Crystal & Space group & Case & Method & Remark & Result & lab value \\
\hline
chalcopyrite CuGaTe2 & - & temperature: 300 & Boltzmann equation in the hybrid HSE06 & - & mean lattice thermal conductivity at 300 K by the Boltzmann equation in HSE06 9.95 W/(m K); lattice thermal conductivity in its worst direction at 300 K by the Boltzmann equation in HSE06 9.76 W/(m K); ratio of the best direction's lattice thermal conductivity to the worst's at 300 K by the Boltzmann equation in HSE06 1.06; mean width of the phonons, as a share of their frequency, at 300 K by the Boltzmann equation in HSE06 1.10 % & thermal conductivity = 0.064 W/(cm K) (chalcopyrite) \\
12R-Ba4CeMn3O12 & - & - & r2SCAN+U & - & volume 14.0 Å³ per atom & volume = 13.88 Å³/atom (diffraction) \\
LiMo2O4 & Imma & - & r2SCAN+U & - & formation energy -2.02 eV per atom & - \\
ThB4O8 & C2/c & - & HSE & - & computed least direct gap 7.04 eV; density 5.97 g/cm³; energy above competing phases -5 meV/atom & - \\
Cu2Ta2O7 & C2/c & - & r2SCAN+U & - & largest atomic moment 0.71 μB; magnetisation 0.00 T; lead of parallel spins over the best other order -4 meV per magnetic atom & - \\
Hf2Ta2Al3 & P6/mmm & - & r²SCAN & - & volume 17.7 Å³ per atom & - \\
NdZnSbO & P4/nmm & (103) surface & r²SCAN & may be polar & surface energy 0.75 J/m² & - \\
hexagonal Laves phase MgIr2 & - & - & r2SCAN+rVV10 & - & formation energy -0.27 eV per atom & - \\
Nb7B4C4 & Immm & - & r²SCAN & - & volume 10.9 Å³ per atom & volume = 10.91 Å³/atom (diffraction) \\
orthorhombic BaSi2 & Pnma & - & G0W0 from r2SCAN (with r2SCAN's spin-orbit coupling added) & - & computed least direct gap by G0W0 with spin-orbit coupling 1.57 eV; computed excess of the least direct gap over the band gap by G0W0 with spin-orbit coupling 0.13 eV & - \\
Mn5Al & C2/m & - & r²SCAN & - & formation energy -0.12 eV per atom & - \\
YAl7N8 & Cm & - & an independent-particle absorption spectrum (r2SCAN, shifted to HSE06's gap) & - & computed height of the onset of absorption above the band gap 0.50 eV; birefringence at 589 nm 0.014; refractive index at 589 nm 2.13 & - \\
MgBeSi2P4 & I-4 & - & r²SCAN & - & lattice thermal conductivity along a at 300 K by the Boltzmann equation in r2SCAN 35.93 W/(m K); lattice thermal conductivity along b at 300 K by the Boltzmann equation in r2SCAN 35.93 W/(m K); lattice thermal conductivity along c at 300 K by the Boltzmann equation in r2SCAN 37.16 W/(m K); free path beyond which half of the heat is carried at 300 K by the Boltzmann equation in r2SCAN 207.0 nm; mean lattice thermal conductivity with one isotope of each element at 300 K by the Boltzmann equation in r2SCAN 37.34 W/(m K); share of the heat-carrying phonons' scattering that is by four-phonon collisions at 300 K by the Boltzmann equation in r2SCAN 5.9 % & - \\
MoO(PO4) & Cc & - & HSE06, on the structure from r2SCAN+U, of the electrons alone, at long wavelengths & - & birefringence 0.099; refractive index 1.900 & - \\
Dy2Fe5B4 & Fmmm & - & r²SCAN & 4f moments left out; the magnetic order is undecided & net magnetic moment 0.46 μB per atom & - \\
OsGa3 & P42/mnm & - & r2SCAN+rVV10 & - & density 9.38 g/cm³; energy above competing phases -113 meV/atom; cohesive energy 4.70 eV/atom & - \\
CdSiP2 & I-42d & - & an independent-particle absorption spectrum (r2SCAN, shifted to HSE06's gap) & - & computed height of the onset of absorption above the band gap 0.71 eV; birefringence at 589 nm 0.029; refractive index at 589 nm 3.36 & size of the birefringence = 0.051 (at 2066 nm, 300 K, negative birefringence (ne < no)), refractive index = 3.379 (at 632.8 nm, along c, 300 K) \\
(11-2)-oriented Sr2PrSbO6 surface & P21/c & - & r²SCAN & - & surface energy 1.13 J/m² & - \\
(105)-oriented BaRh2Ga2 surface & I4/mmm & - & r²SCAN & - & work function 3.05 eV & - \\
CaCu5Ga7 & Imm2 & - & r²SCAN & - & net magnetic moment 0.00 μB per atom & - \\
NaInSi2O6 & C2/c & - & r²SCAN & - & formation energy -2.64 eV per atom & - \\
zinc-blende AlP & - & - & r2SCAN+rVV10 & - & net magnetic moment 0.00 μB per atom & - \\
Ti4SiN2 & Cmcm & - & r²SCAN & - & root-mean-square Fermi velocity 2.90 10⁵ m/s; plasma frequency along a 3.87 eV; plasma frequency along b 2.04 eV; plasma frequency along c 2.91 eV & - \\
ScHf5N5 & R3m & - & phonons alone in r2SCAN, at 300 K & - & mean free path of electrons at 300 K in r2SCAN 5.1 nm & - \\